| Crystal | Symmetry | Functional | Result | lab value |
|---|---|---|---|---|
| cubic SrVO3 | Pm-3m | r2SCAN+U | crystal density 5.45 g/cm3; E_hull (compound itself excluded from the hull) 11 meV/atom; total density of states (TDOS) at EF 0.27 per eV per atom | - |
| Ba1 Mn1 O2 | Cmce | r2SCAN+U | magnetic moment 0.00 μ_B/atom | - |
| Al1 O6 Sc3 | R3̄ | r2SCANh | mean atomic volume 10.9 Å³ per atom | - |
| Mn2 Re1 | Fd3̄m | PBE | magnetic moment 0.00 μ_B/atom | - |
| In2 Te3 | Pnnm | r2SCAN+rVV10 | mean atomic volume 36.3 Å³ per atom | In2 Te3 (F-43m): volume 35.18 Å³/atom (diffraction) |
| BOF | P63 | r2SCAN+rVV10 | enthalpy of formation -2.73 eV/atom | BOF (phase not stated): formation enthalpy -2.826 eV/atom (298.15 K, solution calorimetry) |
| hexagonal Laves phase LaOs₂ | - | r2SCAN | crystal density 15.00 g/cm3; E_coh per atom 6.78 eV/atom; total density of states (TDOS) at EF 0.95 per eV per atom | - |
| I1 S1 Sc1 | Pmmn | HSE06+D3 | mean atomic volume 27.8 Å³ per atom | - |
| Mg1 O4 Ti1 V1 | P4₁22 | r2SCAN+rVV10 | magnetic moment 0.00 μ_B/atom | - |
| Cu7 S8 | R3̄m | r2SCAN | magnetic moment 0.00 μ_B/atom | - |
| Al1 Be3 C2 | P6₃/mmc | PBEsol | magnetic moment 0.00 μ_B/atom | - |
| F6 Ni2 Zn1 | P4₂/mnm | r2SCAN | mean atomic volume 11.2 Å³ per atom | - |
| Cu2 Hf1 Li2 Se4 | P222 | PBE | crystal density 5.16 g/cm3; E_hull (compound itself excluded from the hull) 68 meV/atom; E_coh per atom 3.86 eV/atom | - |
| Na1 O6 Ru1 Te1 | R3 | r2SCAN | calculated min. direct gap 0.66 eV | - |
| As1 I2 La2 | P3̄m1 | r2SCAN+D4 | magnetic moment 0.00 μ_B/atom | - |
| Ba1 Gd2 P2 | I4/mmm | r2SCAN | enthalpy of formation -1.36 eV/atom | - |